Computed values

r²SCAN+D3 gives C [P6/mmm] a computed bandgap of 0.00 eV. As measured, C (phase not stated) has a band gap of 5.3 eV. r²SCAN gives Pa2Ca3Si10 [R-3m, #166] a highest magnetic moment on any atom of 0.66 Bohr magnetons, a saturation magnetization of 0.00 T, an abs((N_↑ − N_↓)/(N_↑ + N_↓)) at E_F of 0.0 % and an energy by which FM order is favored over the best competing order of -8 meV per magnetic atom. HSEsol predicts that cubic caesium potassium antimonide has a cell volume per atom of 38.8 A^3/atom. GGA-PBE gives Ag2Ba [Fd-3m, #227] an E_form of -0.18 eV/atom. DD-r²SCANH with spin-orbit coupling predicts that CuNaSe [P6_3/mmc, #194] has a computed bandgap of 1.26 eV. GGA-PBE gives TaCu2RbTe4 [Ama2, #40] a computed bandgap of 1.23 eV. r²SCAN predicts that Cd4HgO5 [Cm, #8] has a magnetization M of 0.00 μB/atom. an optimally tuned hybrid (PBE-based, with a spin-orbit correction) gives B2 thallium monobromide a computed E_g^dir − E_g (optimally tuned hybrid) of 0.48 eV. the Bethe-Salpeter equation (on r²SCAN's bands) gives CsLuSiS4 [P212121] a BSE binding energy of the lowest singlet exciton of 0.619 eV, an energy of the first bright exciton relative to the lowest singlet exciton of 368 meV, an E(first non-dark singlet) − E(S_1) of 53 meV and an exciton singlet–triplet splitting of 40.5 meV. r²SCAN+U predicts that Be2MnF6 [C2] has an E_form of -3.27 eV/atom. r²SCAN gives FeU4Si3 [I4/mcm, #140] a cell volume per atom of 18.6 A^3/atom. GGA-PBE gives Ba2PtPb [Cmcm] a volumetric mass density of 7.88 g/cm³, an energy of cohesion of 3.61 eV/atom and a total density of states (TDOS) at E_F of 0.52 per eV per atom. GGA-PBE predicts that Zr2SiOS2 [P4/nmm, #129] has a cell volume per atom of 15.5 A^3/atom. DD-RSH-CAM with spin-orbit coupling predicts that Na2GeP2 [Ibam, #72] has a computed DD-RSH-CAM minimum direct gap minus fundamental gap of 0.28 eV. r²SCAN+rVV10 predicts that Zr2N2Se [P6_3/mmc, #194] has a cell volume per atom of 15.2 A^3/atom. HSEsol gives Tl2GeTe3 [C2/m, #12] a computed minimum direct band gap of 0.80 eV and a volumetric mass density of 7.01 g/cm³. Experiment gives Tl2GeTe3 (orthorhombic) a density of 7.61 g/cm³ (single crystal, calculated from lattice parameters, X-ray). r²SCAN gives CsLuHfO4 [P21/m] a cell volume per atom of 18.9 A^3/atom. r²SCAN gives PdB [P6_3/mmc, #194] a volumetric mass density of 9.05 g/cm³, a formation energy ΔE_cp relative to the most competing phases of 166 meV atom⁻¹, an energy of cohesion of 5.19 eV/atom and a total density of states (TDOS) at E_F of 0.30 per eV per atom. r²SCAN gives YBa2O3Cl [P4/nmm, #129] a volumetric mass density of 5.17 g/cm³, a formation energy ΔE_cp relative to the most competing phases of -15 meV atom⁻¹ and an energy of cohesion of 5.83 eV/atom. r²SCAN predicts that rubidium(I) oxide [P2_1/c, #14] has a cell volume per atom of 26.0 A^3/atom. Experiment gives Rb2O (Fm-3m) a volume of 25.52 Å³/atom (diffraction). r²SCAN+rVV10 predicts that In2Li3I5 [C2/m, #12] has a magnetization M of 0.00 μB/atom. r²SCAN gives KLaRu2O6 [Imm2] a volumetric mass density of 6.52 g/cm³, a formation energy ΔE_cp relative to the most competing phases of 7 meV atom⁻¹, an energy of cohesion of 5.36 eV/atom and a total density of states (TDOS) at E_F of 0.26 per eV per atom. r²SCAN predicts that SnZrN2 [R3m, #160] has an E_form of -0.76 eV/atom. r²SCAN+U+rVV10 predicts that TcVBr6 [P-31m, #162] has a highest magnetic moment on any atom of 2.30 Bohr magnetons, a saturation magnetization of 0.00 T and an energy by which FM order is favored over the best competing order of -125.9 meV per magnetic atom. GGA-PBE predicts that Al9Mg2Y3 [Immm, #71] has a volumetric mass density of 3.25 g/cm³, an energy of cohesion of 3.63 eV/atom and a total density of states (TDOS) at E_F of 0.32 per eV per atom. GGA-PBE predicts that Sn2Pd13Co5 [P4/mmm, #123] has a highest magnetic moment on any atom of 2.07 Bohr magnetons, a saturation magnetization of 0.49 T, an abs((N_↑ − N_↓)/(N_↑ + N_↓)) at E_F of 76 % and an energy by which FM order is favored over the best competing order of 1 meV per magnetic atom. r²SCAN+rVV10 gives zirconium(I) bromide [P-6m2, #187] a volumetric mass density of 5.80 g/cm³, an energy of cohesion of 4.81 eV/atom and a total density of states (TDOS) at E_F of 0.253 per eV per atom. GGA-PBEsol predicts that Zn2CuCsSe3 [Ama2, #40] has a magnetization M of 0.00 μB/atom. GGA-PBE predicts that Sc3NiAl3Si2 [P-62m] has a cell volume per atom of 16.6 A^3/atom. r²SCAN+D3 gives CuNI [P-3m1] an E_form of -0.09 eV/atom. r²SCAN+rVV10 predicts that SnTlCl2F [Imm2, #44] has a magnetization M of 0.00 μB/atom. r²SCAN gives MoNbTi2 [Fm-3m, #225] a cell volume per atom of 16.4 A^3/atom.